crystal; symmetry; case; method; remark; result; measured
beta-zirconium nitride chloride; -; -; PBE+D3(BJ); -; "lowest optical phonon frequency at Γ (imaginary shown as negative) 123.4 cm-1; average κ_L at 300 K 12.45 W/m-K; lattice thermal conductivity perpendicular to the c axis at 300 K 17.79 W/m-K; c-axis phonon thermal conductivity κ_ph at T = 300 K 1.784 W/m-K; κ_l,avg (300 K, no isotope scattering) 13.09 W/m-K"; -
c-boron phosphide; -; -1.5% biaxial strain in the (001) plane; DFT (PBEsol); without LO-TO splitting; top zone-centre optical mode 830 cm-1; unstrained BP (zinc blende, F-43m): highest zone-centre phonon = 794 cm⁻¹ (300 K, Raman scattering)
AlB2-type niobium diboride; P6/mmm, #191; at 4 GPa; DFT-LDA; -; "mean density of states in a window of roughly ±0.2 eV centred on E_F 0.321 states/eV per atom; ⟨v_F⟩ 8.605 10⁵ m/s"; -
Hf2CN; P-3m1; -; PW91; -; "mean density of states in a window of roughly ±0.2 eV centred on E_F 0.287 states/eV per atom; ⟨v_F⟩ 5.517 10⁵ m/s"; -
spinel cadmium thioaluminate; Fd-3m, #227; -; DFT (PBEsol); -; average volume per atom 19 Å3/atom; CdAl2S4 (I-4): volume = 22.82 Å³/atom (diffraction)
B2 AgMg; Pm-3m, #221; +0.8% biaxial strain in the (110) plane; optB88-vdW; doubtful; E(ε) − E(0) 1.055 meV/atom; -
B1 zirconium nitride; -; +0.75% shear strain between [110] and [001]; PET-MAD-S 1.6 (machine-learned potential); -; "E(ε) − E(0) 0.203 meV/atom; shear stress 0.726 GPa"; -
face-centered cubic platinum; -; -; DFT (PBEsol); -; "mean density of states in a window of roughly ±0.2 eV centred on E_F 1.798 states/eV per atom; ⟨v_F⟩ 4.332 10⁵ m/s; G_VRH 65.64 GPa; Hill-averaged Young's modulus 183.1 GPa; C11 357.6 GPa; C12 256.6 GPa"; shear modulus = 60.9 GPa (fcc), Young's modulus = 170 GPa (fcc, 293 K), C11 = 347 GPa (fcc), C12 = 251 GPa (cubic, single crystal, 298 K)
6H-SiC; P63mc; -; HSE06@PBE; -; calculated direct gap E_g,dir 4.187 eV; SiC (3C, F-43m): smallest direct gap = 6.0 eV (298 K)
B2 RhY; Pm-3m, #221; -; DFT (PBEsol); -; average volume per atom 19 Å3/atom; volume = 19.77 Å³/atom (diffraction)
TaRuN; P4/nmm; -; r2SCAN meta-GGA; -; "mean density of states in a window of roughly ±0.2 eV centred on E_F 0.558 states/eV per atom; intraband plasma frequency ω_p (isotropic average) 5.003 eV; unscreened plasma energy in the basal plane 5.976 eV; c-axis Drude plasma frequency 1.908 eV; ρ × λ (directional average) 11.29 10⁻¹⁶ Ω m²; basal-plane ρλ 8.232 10⁻¹⁶ Ω m²"; -
C4Ta3V; Cmmm, #65; -; r2SCAN meta-GGA; -; K_0 324 GPa; -
zinc blende aluminum arsenide; -; -1.6% uniaxial strain along [001]; PET-OMAD-S (machine-learned potential); -; "lowest optical phonon frequency at Γ (imaginary shown as negative) 350.7 cm-1; average κ_L at 300 K 64.16 W/m-K; lattice thermal conductivity perpendicular to the c axis at 300 K 64.71 W/m-K; c-axis phonon thermal conductivity κ_ph at T = 300 K 63.06 W/m-K; κ_l,avg (300 K, no isotope scattering) 64.16 W/m-K"; "unstrained AlAs (F-43m): thermal conductivity = 84 W/(m K) (bulk, approximate value), thermal conductivity = 98 W/(m K) (300 K); unstrained AlAs (zincblende, F-43m): thermal conductivity = 91 W/(m K) (298 K)"
ordered CuBr0.75Cl0.25; P-43m, #215; -; GFN1-xTB (tight binding); -; K_0 53 GPa; -
As3BIn2; I-4m2, #119; -; DFT (PBEsol); doubtful; ρ_calc 5.693 g/cm³; -
rock salt yttrium monosulfide; -; -; DFT (PBEsol); -; average volume per atom 20 Å3/atom; volume = 20.65 Å³/atom (diffraction)
rock salt sodium fluoride; -; at 1.5 GPa; DFT (PBEsol); without LO-TO splitting; top zone-centre optical mode 265 cm-1; NaF (Fm-3m) at ambient pressure: highest zone-centre phonon = 250.5 cm⁻¹
CaGaHSi; P3m1, #156; -; DFT (PBEsol); doubtful: the gap is so narrow that the bands may be crossed or inverted; calculated E_g 0.1 eV; -
AgCl4Rb3; Pm-3m, #221; -; DFT-LDA; -; Debye temperature Θ_D from the average sound velocity 186.6 K; -
Au2CuIn; P-6m2, #187; -; DFT (PBEsol); -; lowest optical phonon frequency at Γ (imaginary shown as negative) 45.22 cm-1; -
GaGeHSr; P3m1, #156; +3% biaxial strain in the (0001) plane; DFT (PBEsol); -; "G_VRH 38.00 GPa; Hill-averaged Young's modulus 87.32 GPa; C11 112.7 GPa; C12 19.27 GPa; C13 17.45 GPa; C33 57.61 GPa"; -
B2 GaRu; -; -; DFT (PBEsol); -; "C44 125.2 GPa; Poisson's ratio (Voigt–Reuss–Hill average) 0.304; polycrystalline longitudinal sound velocity 5.871 km s⁻¹; transverse sound velocity v_t of the polycrystalline aggregate 3.117 km s⁻¹; Debye temperature Θ_D from the average sound velocity 436.9 K"; -
O3-type sodium cobalt oxide; -; -; DFT (PBEsol); -; "G_VRH 93.25 GPa; Hill-averaged Young's modulus 232.3 GPa; C11 334.7 GPa; C12 94.36 GPa; C13 77.91 GPa; C33 227.8 GPa"; -
L12 Pd3Sn; Pm-3m; on the lattice of Pd3Pb; HSE06 hybrid DFT; -; calculated E_g 0.0 eV; -
CaNi2P2; I4/mmm, #139; -; PET-OMAD-S (machine-learned potential); -; average volume per atom 14 Å3/atom; -
D022-Ga3Ti; I4/mmm, #139; -; DFT (PBEsol); -; ρ(300 K) 12 μΩ-cm; -
HfZr3C4; Pm-3m; -; PET-OMAD-S (machine-learned potential); -; enthalpy of formation -1.0 eV/atom; -
zinc blende beryllium selenide; F-43m, #216; +1.2% uniaxial strain along [110]; WC; -; calculated E_g 3.7 eV; unstrained BeSe (adamantine, F-43m): band gap = 4.3 eV (300 K)
B4 zinc oxide; -; +1% biaxial strain in the (0001) plane; DFT (PBEsol); -; K_0 141 GPa; unstrained ZnO (P63mc): bulk modulus = 143 GPa
D022 titanium trialuminide; -; -; r2SCAN meta-GGA; -; "basal-plane ρλ 13.98 10⁻¹⁶ Ω m²; bulk resistivity × MFP, c direction 14.99 10⁻¹⁶ Ω m²"; -
CNV2; P3m1, #156; on the lattice of Nb2CN; r2SCAN meta-GGA; -; "mean density of states in a window of roughly ±0.2 eV centred on E_F 0.710 states/eV per atom; ⟨v_F⟩ 1.359 10⁵ m/s; spin polarization around the Fermi energy 99.87 %; maximum local spin moment 1.615 μ_B"; -
AlIn2N3; P-3m1, #164; -; GW (G0W0 from PBEsol); -; calculated direct gap E_g,dir 1.918 eV; -